First-principles data

crystal, symmetry, observed, method, computed band gap E_g [eV]
SrRhAsO6, "P312, trigonal", -, HSE06 hybrid DFT, 1.48
Rb2NaScCl6, "Fm-3m, cubic", -, HSE06 hybrid DFT, 5.54
ordered Sc3Hf1.5Zr0.5, "P2_1/m, monoclinic", -, r2SCAN meta-GGA, 0.00
BaSi6ON8, "Imm2, orthorhombic", -, GW (G0W0@r2SCAN), 6.43
Rb3La(PO4)2, "P-3m1, trigonal", -, HSE06 hybrid DFT, 6.33
BaLa3S4, P63/mmc, -, HSE06 hybrid DFT, 0.00
ordered TiGe0.125Si0.875, "P-1, triclinic", -, HSE06 hybrid DFT, 0.00
Mg6TiO8, Fm-3m, -, GW (G0W0@r2SCAN), 6.70
LaNb8O14, "Pbam, orthorhombic", -, HSE06 hybrid DFT, 0.00
Sc2CPo, P63/mmc, -, HSE06 hybrid DFT, 0.00
ordered Cd0.5Zn0.5Se0.5S0.5, "R3m, rhombohedral", "Cd0.5Zn0.5Se0.5S0.5 (wurtzite, P63mc): band gap = 2.43 eV (film, 300 K, optical transmission)", GW (G0W0@r2SCAN), 1.95
LaPdIrO6, "P-31c, trigonal", -, HSE06 hybrid DFT, 1.50
TlNbO4, "P2/c, monoclinic", -, HSE06 hybrid DFT, 3.56
KCd2AtO6, R3, -, HSE06 hybrid DFT, 1.77
C9H7BN10, P-1, -, HSE06 hybrid DFT, 3.51
PtS2, "P6_3mc, hexagonal", PtS2 (P-3m1): band gap = 0.95 eV (layer-type structure), HSE06 hybrid DFT, 1.56
AgPtF4, "I4/mcm, tetragonal", -, r2SCAN meta-GGA, 0.14
betaII-Li2CoSiO4, -, -, HSE06 hybrid DFT, 4.98
RbTlZrBr6, "P-31c, trigonal", -, r2SCAN+rVV10, 3.07
Sr4Bi2O, I4mm, -, HSE06 hybrid DFT, 1.43
CaSeF6, "R-3, rhombohedral", -, r2SCAN meta-GGA, 4.96
Ra2Sn, "Fm-3m, cubic", -, HSE06 hybrid DFT, 0.22
FrTlF3, Fm-3m, -, HSE06 hybrid DFT, 3.45
Pb2P2S6, "P2_1/c, monoclinic", band gap = 2.46 eV (monoclinic), r2SCAN meta-GGA, 2.57
RaCrTeO6, "C2, monoclinic", -, HSE06 hybrid DFT, 2.86
SeF, P1, -, HSE06 hybrid DFT, 1.94
MnPd6Au, "P4/mmm, tetragonal", -, r2SCAN meta-GGA, 0.00
vacancy-ordered double perovskite Cs2TeCl6, "Fm-3m, cubic", "optical gap = 3.15 eV (powder, 300 K, UV-vis absorption)", HSE06 hybrid DFT, 3.29
CuPdRh2O6, "Cmmm, orthorhombic", -, HSE06 hybrid DFT, 0.00
Ba3TeS2, "P-3m1, trigonal", -, HSE06 hybrid DFT, 2.29
AgPtIO6, "P-31c, trigonal", -, HSE06 hybrid DFT, 2.16
CaO, Cmcm, CaO (Fm-3m): band gap = 7.0 eV, HSE06 hybrid DFT, 4.91